barium zinc vanadium oxide (Ba$_{2}$ZnV$_{2}$O$_{8}$) (P2$_{1}$/c, no. 14) | r2SCAN0 | calculated band gap: 6.36 eV
strontium tin selenide (Sr$_{2}$SnSe$_{5}$) (P2$_{1}$2$_{1}$2, no. 18) | HSE06+D3 | calculated band gap: 1.76 eV
T′-Nd$_{2}$CuO$_{4}$, structure from r2SCAN with a Hubbard U correction | PBE0 (remark: 4f levels left out) | calculated band gap: 3.08 eV
Pb$_{3}$(B$_{3}$O$_{7}$)(NO$_{3}$) (Pnma, no. 62), structure from r2SCAN relaxation | G₀W₀@r2SCAN | calculated band gap: 5.86 eV
euclase (BeAlSiO$_{4}$(OH)) | HSEsol | calculated band gap: 7.53 eV
lead bismuth vanadium oxide (Pb$_{3}$BiV$_{3}$O$_{12}$) (Cc, no. 9) | r2SCAN meta-GGA | calculated band gap: 2.87 eV
defect chalcopyrite CdIn$_{2}$Te$_{4}$ | r2SCAN0 | calculated band gap: 2.61 eV; vs experiment: band gap 1.15 eV (indirect)
chalcopyrite CuInSe2 (I-42d) | revPBE+D3 | calculated band gap: 0.00 eV; vs experiment: band gap 1.04 eV (chalcopyrite)
monoclinic GeP, structure relaxed with r2SCAN+rVV10 | r2SCAN0 | calculated band gap: 1.83 eV; vs experiment: band gap 0.9 eV
neodymium zirconium oxide (Nd$_{2}$Zr$_{2}$O$_{7}$) (Fd$\bar{3}$m, no. 227) | SCAN (remark: 4f levels left out) | calculated band gap: 4.06 eV
omeiite (OsAs$_{2}$), structure from r2SCAN relaxation | QSGW | calculated band gap: 1.14 eV; vs experiment: optical gap 0.9 eV (300 K, direct)
rock-salt SmTe, explicit 4f valence electrons | DFT (PBEsol) | calculated band gap: 0.00 eV; vs experiment: band gap 0.65 eV
pyrochlore AgSbO$_{3}$, structure from r2SCAN relaxation | HSE06 with spin-orbit coupling | calculated band gap: 2.00 eV; vs experiment: band gap 2.3 eV (powder, spectroscopic ellipsometry)
B20 MnSi | HSE06+D3 | calculated band gap: 0.00 eV; vs experiment: band gap 0 eV (a metal, no gap)
delafossite AgInO2 (R-3m), on the r2SCAN structure | DD-r2SCANH with spin-orbit coupling | calculated band gap: 2.20 eV; vs experiment: band gap 1.92 eV (α, delafossite)
LaPO4 (P21/c) | PBE0 | calculated band gap: 8.27 eV; vs experiment: band gap 8.7 eV
franklinite (ZnFe$_{2}$O$_{4}$), structure from r2SCAN with a Hubbard U correction | G₀W₀@HSE06 | calculated band gap: 3.71 eV; vs experiment: band gap 1.9 eV (approximate value)
rubidium indium sulfide (RbInS$_{2}$) (C2/c, no. 15), structure relaxed with r2SCAN+rVV10 | r2SCAN with spin-orbit coupling | calculated band gap: 2.72 eV
Li$_{2}$MoO$_{3}$(TeO$_{3}$) (P2$_{1}$/c, no. 14) | HSE06+D3 | calculated band gap: 4.22 eV
Cs$_{2}$ZnGe$_{3}$S$_{8}$ (P2$_{1}$/c, no. 14) | HSE06+D3 (remark: it relaxed far from the starting structure) | calculated band gap: 3.19 eV; vs experiment: Cs2ZnGe3S8 (phase not stated): band gap 3.32 eV
ilmenite CoTiO$_{3}$ | HSE06+D3 (remark: D3 may have made this false) | calculated band gap: 3.70 eV; vs experiment: band gap 2.2 eV
CsInTe2 (C2/c), on the r2SCAN+rVV10 structure | G₀W₀@r2SCAN | calculated band gap: 2.81 eV; vs experiment: CsInTe2 (I4/mcm): band gap 2.16 eV
Fe3Al2Si4 (Cmcm) | r2SCANh | calculated band gap: 0.00 eV
InPS$_{4}$ (I$\bar{4}$, no. 82) | PBE0 | calculated band gap: 4.29 eV; vs experiment: band gap 3.44 eV
cesium copper iodide (Cs$_{3}$Cu$_{2}$I$_{5}$) (Pnma, no. 62) | r2SCAN+rVV10, corrected for spin-orbit coupling | calculated band gap: 2.86 eV; vs experiment: band gap 3.8 eV (single crystal)
BiTeCl (P6$_{3}$mc, no. 186) | r2SCAN-L | calculated band gap: 1.56 eV; vs experiment: band gap 0.7 eV (polar hexagonal layered, optical spectroscopy)
thallium mercury chloride (TlHgCl$_{3}$) (Pnma, no. 62), structure relaxed with r2SCAN+rVV10 | r2SCANh | calculated band gap: 3.42 eV; vs experiment: band gap 2.74 eV (single crystal, 292 K, optical absorption edge)
rubidium silver vanadium sulfide (Rb$_{2}$AgVS$_{4}$) (Fddd, no. 70), structure relaxed with r2SCAN+rVV10 | G₀W₀@PBE | calculated band gap: 2.82 eV
NbFeSb half-Heusler | PBE0 | calculated band gap: 1.92 eV; vs experiment: band gap 0.51 eV (at an unstated temperature, from high-temperature transport measurements)
ordered In$_{0.5}$Al$_{0.5}$P (I$\bar{4}$2d, no. 122), structure from r2SCAN relaxation | HSE06 with spin-orbit coupling | calculated band gap: 2.33 eV; vs experiment: In0.5Al0.5P (zincblende random alloy, F-43m): smallest direct gap 2.6 eV (film, low-temperature optical absorption)
CsCeCdSe3 (Cmcm) | HSEsol | calculated band gap: 3.05 eV; vs experiment: band gap 2.4 eV (orthorhombic)
Li$_{2}$In$_{2}$SiSe$_{6}$ (Cc, no. 9), structure relaxed with r2SCAN+rVV10 | HISS | calculated band gap: 2.82 eV; vs experiment: band gap 2.54 eV (powder)